Computed values

Q: What does HSE06+D3(BJ) give for ZrSn2S3Se3 in P3m1?
A: The volume is 23 Å^3/atom.

Q: What does PBEsol give for ordered Ga0.4Al0.6As in Cm (-0.8% uniaxial strain along [100])?
A: The volume is 23 Å^3/atom.

Q: What does N12 give for VTa2Mo in P4/mmm?
A: The volume is 16 Å^3/atom.

Q: What does PBEsol give for KCuSe in P6_3/mmc?
A: The volume is 24 Å^3/atom.
Measurements on it find a volume of 24.06 Å³/atom (diffraction).

Q: What does PBEsol give for TiAu4 in I4/m?
A: The volume is 17 Å^3/atom.

Q: What does BEEF-vdW give for CeCuOS in P4/nmm?
A: The volume is 17 Å^3/atom.
When it is measured, the volume is 16.06 Å³/atom (diffraction).

Q: What does WC give for MgHgS2 in R3m (at 3 GPa)?
A: The volume is 23 Å^3/atom.

Task: estimate the PET-OMat-S+D3(BJ) (machine-learned potential) result for ZnO in I4/m.
Answer: volume 14 Å^3/atom
Experiment gives ZnO (P63mc) a volume of 11.90 Å³/atom (293 K, diffraction).

Task: estimate the r2SCAN result for HfSc3Ga4Sb4 in I4mm.
Answer: volume 22 Å^3/atom

Q: What does PBEsol give for antiperovskite Er3InN?
A: The volume is 22 Å^3/atom.
When it is measured, the volume is 21.25 Å³/atom (diffraction).

Q: What does OFR2 give for MnAu2 in Immm?
A: The volume is 16 Å^3/atom.

Q: What does HSE06 give for BeZnSn2P2As2 in P1?
A: The volume is 22 Å^3/atom.

Task: estimate the PBEsol result for Pb3ZnSe3Te in R3m.
Answer: volume 27 Å^3/atom

Q: What does PBEsol give for InB3N4 in P-43m?
A: The volume is 8 Å^3/atom.

Task: estimate the rMS-RPBEl result for ordered Al0.5Ga0.5SiO3 in P31m.
Answer: volume 12 Å^3/atom

Task: estimate the PBEsol result for Bi2OS2 in Cmc2_1.
Answer: volume 22 Å^3/atom

Q: What does r2SCAN+D3(BJ) give for Sc2S in P4/nmm (-0.75% biaxial strain in the (100) plane)?
A: The volume is 20 Å^3/atom.

Q: What does r2SCAN+SOC give for ordered Hf0.5Ti0.5C in Pmmn?
A: The volume is 11 Å^3/atom.

Task: estimate the r2SCAN result for SrPtGe3 in I4mm.
Answer: volume 21 Å^3/atom

Task: estimate the PBEsol+D3(BJ) result for antimony sulfobromide in C2/m (at 2 GPa).
Answer: volume 23 Å^3/atom
Experiment gives SbSBr (Pnma) at ambient pressure a volume of 26.75 Å³/atom (diffraction).

Task: estimate the r2SCAN result for Sc2VPO8 in I-4m2.
Answer: volume 11 Å^3/atom

Task: estimate the MACE-MPA-0 (machine-learned potential) result for NaCl-type cadmium sulfide (+1% biaxial strain in the (111) plane).
Answer: volume 21 Å^3/atom
Experimentally, unstrained CdS (F-43m) has a volume of 24.81 Å³/atom (diffraction).

Task: estimate the PBEsol result for AuFe2Zn in P4/mmm.
Answer: volume 13 Å^3/atom

Q: What does SevenNet-l3i5 (machine-learned potential) give for BaAuSnGe2 in I4mm?
A: The volume is 25 Å^3/atom.

Q: What does HSE06 give for TiZn5Sb in P4/mmm?
A: The volume is 18 Å^3/atom.

Q: What does r2SCAN give for Cs2AlH5 in P4/mmm?
A: The volume is 20 Å^3/atom.

Task: estimate the r2SCAN result for KRb2Nb3O9 in P3m1.
Answer: volume 13 Å^3/atom

Q: What does r2SCAN50 give for SrSn2As2 in C2/m?
A: The volume is 27 Å^3/atom.
Experimentally, SrSn2As2 (R3m) has a volume of 27.27 Å³/atom (diffraction).

Task: estimate the HSEsol result for Sc2InY2N5 in I4mm.
Answer: volume 13 Å^3/atom

Q: What does BEEF-vdW give for CoAgTe4 in P2/m (at 1.5 GPa)?
A: The volume is 26 Å^3/atom.

Task: estimate the PET-OMat-S (machine-learned potential) result for La2Rh2Au in P2/m.
Answer: volume 24 Å^3/atom

Q: What does PET-OMAD-S (machine-learned potential) give for CaZnGe2 in R-3m?
A: The volume is 21 Å^3/atom.